DFT results

Compound	Space group	Case	Method	Remark	Result	experiment
Ga4P3Sb	Amm2	-	r2SCAN	-	volume 22.3 Å³/atom	-
1T-NiTe2	P-3m1	-	r2SCAN+rVV10	without LO-TO splitting	top optical phonon 225 cm-1	-
SbVCl4I4	Pmmm	under +1.5% shear between [100] and [001]	LDA	-	density of states within about 0.2 eV of the Fermi level 0.447 states/eV per atom; spin polarisation near the Fermi level 45.71 %; largest spin moment on one atom 0.912 μB; energy relative to the unstrained cell 0.393 meV/atom; shear stress 0.298 GPa	-
scandium gallium aluminum oxide Sc2GaAlO6	Cm	-	PBE	doubtful	hole mass (harmonic mean over directions) 2.064 m_e	-
Li2GeTeO6	R3	ε_biax = +2% in the (0001) plane, all other strains zero	PBE+D3(BJ)	-	calculated smallest direct gap 1.545 eV	unstrained Li2GeTeO6 (R3): band gap = 4.65 eV (powder, diffuse reflectance)
cubic perovskite EuTiO3	-	biaxially strained by +2.4% in the (110) plane	rSCAN	-	net moment 1.38 μB/atom	unstrained EuTiO3 (perovskite, slightly tetragonal at low temperature, I4/mcm): saturation moment per atom = 1.346 μB (powder, SQUID magnetometry)
cobalt chloride CoCl2	-	two-dimensional structure, uniaxially strained by +1.5% along a shortest lattice vector	PW91	-	largest spin moment on one atom 2.515 μB; energy relative to the unstrained cell 0.732 meV/atom; uniaxial stress, positive in tension 0.443 N/m	-
NbTa5 intermetallic	Cmmm	-	PBEsol	-	density of states within about 0.2 eV of the Fermi level 1.303 states/eV per atom	-
ZrNbTi2Si4	Pmm2	-	PET-MAD-S 1.6 (machine-learned potential)	-	lowest optical phonon at the zone centre (negative if imaginary) -59.03 cm⁻¹	-
face-centered cubic Ni	-	-	PBEsol	-	bulk modulus 232 GPa	bulk modulus = 187.6 GPa (0 K)
potassium tantalum niobium oxide K2TaNbO6	P4mm	-	SevenNet-0+D3(BJ) (machine-learned potential)	-	volume 13.1 Å³/atom	-
zinc-blende SiGe	F-43m	-2.25% biaxial strain in the (001) plane	r2SCAN	-	energy relative to the unstrained cell 11.87 meV/atom; mean in-plane stress, positive in tension -3.930 GPa	-
Fe2PdMn	P3m1	-1% biaxial strain in the (0001) plane	r2SCAN	not the ground state	density of states within about 0.2 eV of the Fermi level 0.881 states/eV per atom; mean Fermi velocity 2.851 10⁵ m/s; spin polarisation near the Fermi level -61.08 %; largest spin moment on one atom 3.339 μB	-
GaAl intermetallic	R-3m	-	PBEsol	-	volume 16.8 Å³/atom	-
CoNiAl2 intermetallic	P4/mmm	biaxially strained by +3% in the (001) plane	PBEsol	-	lattice constant a 2.912 Å; lattice constant c 5.539 Å; density 6.067 g/cm³; mean distance to the nearest neighbour 2.476 Å; shortest distance from Ni to its first shell of neighbours 2.493 Å; longest distance from Ni to its first shell of neighbours 2.493 Å	-
L11 NiCu	R-3m	-2.4% uniaxial strain parallel to [1-100]	TPSS	doubtful	density of states within about 0.2 eV of the Fermi level 0.777 states/eV per atom	-
rock-salt SnTe	Fm-3m	-	r2SCAN	-	volume 32.4 Å³/atom	volume = 31.11 Å³/atom (diffraction)
W	Im-3m	-	r2SCAN	-	volume 15.9 Å³/atom	volume = 15.85 Å³/atom (diffraction)
SbSe3	P4/mmm	-	r2SCAN	-	density of states within about 0.2 eV of the Fermi level 0.554 states/eV per atom	-
GeSi2O6	C222	at 12 GPa	PBE+rVV10L	-	calculated band gap 4.47 eV	-
TiCr3S6	R3	-	LDA	-	net moment 0.20 μB/atom	-
Li8ZrO6	R-3	at 9 GPa	MACE-MPA-0 (machine-learned potential)	-	volume 8.6 Å³/atom	-
delta-WN	P-6m2	biaxially strained by +0.8% in the (0001) plane	r2SCAN	-	density of states within about 0.2 eV of the Fermi level 0.500 states/eV per atom; mean Fermi velocity 7.107 10⁵ m/s	-
hafnium titanium iron hydride HfTiFe2H2	Amm2	biaxially strained by +0.8% in the (001) plane	PBE	doubtful	largest spin moment on one atom 0.216 μB	-